Calculated properties

compound & symmetry & system & functional & remark & result & lab value \\
\hline
hexagonal BN & P$\bar{6}$m2, hexagonal & +3% uniaxial deformation along [1$\bar{1}$00], cell otherwise fixed & rev-vdW-DF2 & - & calculated energy gap 4.15 eV & unstrained BN (P-6m2): optical gap 6.04 eV (deep-UV cryogenic micro-photoluminescence of the exciton) \\
SnMoS4 & Pmma & - & rev-vdW-DF2 & - & volume 20.0 Å³ per atom & - \\
trigonal V$_{2}$MnBaK$_{2}$O$_{8}$ & P$\bar{3}$m1, trigonal & - & r2SCAN & - & electron effective mass m* 1.90 m_0 & - \\
Ag2CuNTe4 & I-4 & - & r2SCAN & - & formation enthalpy 0.31 eV per atom & - \\
tetragonal Fe$_{2}$Pb$_{3}$O$_{4}$Cl$_{2}$ & I4/mmm, tetragonal & - & r2SCAN & - & net magnetic moment μ 0.72 μB/atom & - \\
rhombohedral YCaSe$_{2}$ & R$\bar{3}$m, rhombohedral & +1.5% (0001) biaxial strain & PET-MAD-S 1.6 (machine-learned potential) & - & total energy per atom referenced to zero strain 3.249 meV per atom; mean in-plane stress (negative in compression) 1.395 GPa & - \\
cubic InAg$_{7}$ & Fm$\bar{3}$m, cubic & - & SevenNet-0 (machine-learned potential) & - & volume 18.6 Å³ per atom & - \\
orthorhombic Sn$_{2}$IrCa & Cmcm, orthorhombic & applied [010]–[001] shear of +1.5% & PET-OMat-S (machine-learned potential) & - & total energy per atom referenced to zero strain 0.507 meV per atom; tangential stress 0.467 GPa & - \\
tetragonal CuThNO & P4/nmm, tetragonal & - & MACE-MPA-0 (machine-learned potential) & - & elastic stiffness coefficient c$_{11}$ 196.0 GPa; elastic stiffness coefficient c$_{12}$ 89.15 GPa; elastic stiffness coefficient c$_{13}$ 98.10 GPa; elastic stiffness coefficient c$_{33}$ 265.9 GPa; elastic stiffness coefficient c$_{44}$ -119.3 GPa & - \\
tetragonal Au$_{2}$Fe$_{3}$ & P4/mmm, tetragonal & cell parameters taken from Fe$_{3}$Ni$_{2}$ & r2SCAN & - & electronic DOS in a window of about ±0.2 eV centered on the Fermi energy 0.622 states/eV per atom; spin polarization near the Fermi level -64.71 %; highest spin magnetic moment among all atomic sites 2.826 μ_B & - \\
cubic IrRe$_{3}$ & Pm$\bar{3}$m, cubic & - & r2SCAN & - & volume 14.5 Å³ per atom & - \\
orthorhombic Ba$_{2}$HgSbBi & Cmc2$_{1}$, orthorhombic & -1.5% (001) biaxial strain & HSE06 & - & calculated min. direct gap 0.264 eV & - \\
tetragonal Sn$_{8}$GePb$_{7}$ & P$\bar{4}$, tetragonal & under an applied pressure of 1 GPa & MS1 & - & electronic DOS in a window of about ±0.4 eV centered on the Fermi energy 0.183 states/eV per atom & - \\
tetragonal GeS$_{2}$ & P4$_{2}$/nmc, tetragonal & under an applied pressure of 2 GPa & r2SCAN+D3(BJ) & - & calculated energy gap 1.63 eV & GeS2 (amorphous) at ambient pressure: optical gap 3.07 eV (298 K, Tauc gap) \\
triclinic C$_{14}$H$_{12}$Br$_{4}$ & P$\bar{1}$, triclinic & under an applied pressure of 0.5 GPa & HSE06+D3 & - & maximum distance from H to its first-shell neighbors 1.086 angstrom; volume change -4.460 % & - \\
rhombohedral BiLi$_{2}$TlCl$_{6}$ & R$\bar{3}$, rhombohedral & under an applied pressure of 1 GPa & r2SCAN & - & calculated energy gap 3.62 eV & - \\
tetragonal PbGa$_{3}$Co$_{4}$ & P4/mmm, tetragonal & - & PET-OMat-S (machine-learned potential) & without LO-TO splitting & top zone-centre optical mode 236 cm^-1 & - \\
orthorhombic Al$_{7}$N$_{3}$P$_{3}$As & Imm2, orthorhombic & - & PET-OMAD-S (machine-learned potential) & - & VRH shear modulus G 50.74 GPa; Young's modulus (Voigt–Reuss–Hill average) 132.6 GPa; Poisson's ratio (Hill) 0.307; Vickers hardness H$_{V}$ from an empirical formula 7.662 GPa; v$_{L}$ (polycrystal) 7.767 km/s; transverse elastic wave velocity in the polycrystal 4.101 km/s & - \\
weberite-type NbLa$_{3}$O$_{7}$ & Pnma, orthorhombic & +1.2% (100) biaxial strain & HISS & - & calculated min. direct gap 5.209 eV; direction-averaged hole mass m$_{h}$ (harmonic mean) 2.665 m_0 & - \\
Ba2SrSn2O7 & I4/mmm & at 10 GPa & r2SCAN & - & lattice parameter a 4.030 angstrom; cell length c 20.96 angstrom; calculated density 6.944 g/cm^3; average nearest-neighbour interatomic distance 2.171 angstrom; minimum first-shell coordination distance d$_{min}$ of O 2.003 angstrom; maximum distance from O to its first-shell neighbors 2.050 angstrom & - \\
triclinic C$_{12}$H$_{4}$I$_{4}$O$_{2}$S$_{4}$ & P$\bar{1}$, triclinic & under an applied pressure of 1.5 GPa & HSE06+D3(BJ) & - & volume 15.2 Å³ per atom & C12H4I4O2S4 (P-1) at ambient pressure: volume 17.76 Å³/atom (300 K, diffraction) \\
rhombohedral CuSbS$_{2}$ & R3m, rhombohedral & - & mBJ & - & direction-averaged hole mass m$_{h}$ (harmonic mean) 0.347 m_0 & - \\
tetragonal TaRuPb$_{2}$O$_{6}$ & P4/mmm, tetragonal & under an applied pressure of 15 GPa & HSEsol & - & highest spin magnetic moment among all atomic sites 0.764 μ_B & - \\
cubic NiFeTaTi & F$\bar{4}$3m, cubic & - & PBEsol & - & bulk modulus B 210 GPa & - \\